First-principles data

Within r2SCAN meta-GGA, ZrPtSb [F-43m] is found to have a density of 10.23 g/cm3, a formation energy with respect to competing phases of 168 meV per atom, an energy of cohesion of 5.49 eV/atom and a density of states at the Fermi energy of 1.18 per eV per atom.

ordered KI1.5Br0.5 [C2/m, No. 12] was studied in r2SCAN, of the electrons alone, at long wavelengths, where its birefringence Δn equals 0.523 and its refractive index (RI) equals 1.810.

Ca2Cu6As5 [I4/mmm, No. 139] was studied in r2SCAN meta-GGA, where its planar-surface α_s equals 53 %, its −ε′/ε″ (555 nm) equals 0.00, its power reflection coefficient at 555 nm equals 48 %, its daylight transmittance at a film thickness of 10 nm equals 34 %, its reflectance difference between polarizations at 555 nm equals 29 points and its ratio of the second-largest to the largest principal plasma energy equals 1.

Within r2SCAN meta-GGA, LiCaSnN [I4mm, No. 107] is found to have a density of 4.28 g/cm3, a formation energy with respect to competing phases of -4 meV per atom, an energy of cohesion of 3.60 eV/atom and a density of states at the Fermi energy of 0.22 per eV per atom.

ScMo3C4 [Pm-3m, No. 221] was studied in DFT (PBE), where its magnetic moment per atom equals 0.0 μB per atom.

Within r2SCAN+rVV10, MgZn(OH)4 [P-3m1] is found to have a formation energy per atom of -1.6 eV/atom.

NaCu5V2S8 [I-4m2, No. 119] was studied in r2SCAN meta-GGA, where its density equals 3.37 g/cm3, its formation energy with respect to competing phases equals 48 meV per atom and its energy of cohesion equals 4.10 eV/atom.

Within r2SCAN+rVV10, SrSbF5 [Pbcm, No. 57] is found to have a volume per atom of 15 Å³ per atom. As measured, it has a volume of 15.55 Å³/atom (diffraction).

Within r2SCAN meta-GGA, tetragonal LiYO2 is found to have a density of 4.16 g/cm3, a formation energy with respect to competing phases of 32 meV per atom and an energy of cohesion of 5.99 eV/atom. Measurements on LiYO2 (phase not stated) find a density of 4.12 g/cm³.

Within r2SCAN+rVV10, Mg2ZnBN3 [P63/mmc, No. 194] is found to have a magnetic moment per atom of 0.0 μB per atom.

K2TaSbO6 [Fm-3m, No. 225] (element: Sb) was studied in r2SCAN, harmonic, where its RMS displacement of Sb along one axis at 298 K (r2SCAN) equals 0.045 Å.

LuMgAl [P-62m] was studied in r2SCAN meta-GGA, where its density equals 5.60 g/cm3, its formation energy with respect to competing phases equals 5 meV per atom, its energy of cohesion equals 3.50 eV/atom and its density of states at the Fermi energy equals 0.18 per eV per atom.

Within r2SCAN meta-GGA, Na3Ge3AsP2 [P3m1, No. 156] is found to have a volume per atom of 22 Å³ per atom.

RePCl [P21/c, No. 14] was studied in r2SCAN meta-GGA, where its magnetic moment per atom equals 0.0 μB per atom.

scandium tellurate [P312, No. 149] was studied in HSE06 hybrid DFT, where its calculated E_g (direct) equals 4.91 eV and its density equals 4.92 g/cm3.

Hg3AsSe4I [P63mc, No. 186] was studied in HSE06+D3, where its magnetic moment per atom equals 0.0 μB per atom.

Within DFT (PBE), HfZr2Al [P4/mmm, No. 123] is found to have a magnetic moment per atom of 0.0 μB per atom.

Within r2SCAN meta-GGA, HgGa2Te4 [Pc] is found to have a density of 6.16 g/cm3, a formation energy with respect to competing phases of 6 meV per atom and an energy of cohesion of 2.54 eV/atom. In experiments on HgGa2Te4 (I-4), the density is 6.42 g/cm³ (direct experimental density, not x-ray).

Within HSE06 hybrid DFT, silver copper sulfide [Cmcm, No. 63] is found to have a calculated E_g (direct) of 1.11 eV. In the lab, AgCuS (room-temperature orthorhombic (beta), Cmc21) shows a band gap of 0.9 eV (optical diffuse reflectance).

Within r2SCAN meta-GGA, RbCdScTe3 [R-3m, No. 166] (remark: without LO-TO splitting) is found to have a top zone-centre optical mode of 231 cm⁻¹.

P2O3S2 [P321, No. 150] was studied in r2SCAN+rVV10, where its density equals 2.10 g/cm3 and its energy of cohesion equals 4.45 eV/atom.

NbBr4 [C2/m] was studied in r2SCAN+D4, where its formation energy per atom equals -1.1 eV/atom.

Within DFT (PBE), MgZr2Re [Fm-3m, No. 225] is found to have a magnetic moment per atom of 0.0 μB per atom.

KY2InTe4 [R-3m, No. 166] was studied in r2SCAN+rVV10, where its formation energy per atom equals -1.4 eV/atom.

CsLiTe [P-6m2, No. 187] was studied in HSE06 hybrid DFT, where its calculated E_g (direct) equals 2.75 eV and its density equals 3.94 g/cm3.

Pb3O2(CO3) [Pnma, No. 62] was studied in HSE06 hybrid DFT, where its calculated band gap equals 3.3 eV.

Sr2BeN2 [I4/mmm, No. 139] (temperature: 300, bands: hse06, carriers: holes, doping: 19) was studied in phonons at Γ and the response to a field (r2SCAN+rVV10), where its low-frequency dielectric constant used as input to AMSET equals 15.4 and its effective polar optical phonon energy equals 50 meV.

TlNbV2O8 [Pc, No. 7] was studied in r2SCAN meta-GGA, where its magnetic moment per atom equals 0.0 μB per atom.

Within r2SCAN+rVV10, NaSrP [P63/mmc, No. 194] is found to have a volume per atom of 25 Å³ per atom.

NaTl3Cl4 [Pm-3m] was studied in r2SCAN meta-GGA, where its calculated band gap equals 2.5 eV.

orthorhombic bismuth tantalate was studied in r2SCAN meta-GGA, where its ε_elec from r2SCAN equals 5.29.

Within DFT (PBE), Mo3Rh [Pm-3n, No. 223] is found to have a volume per atom of 15 Å³ per atom.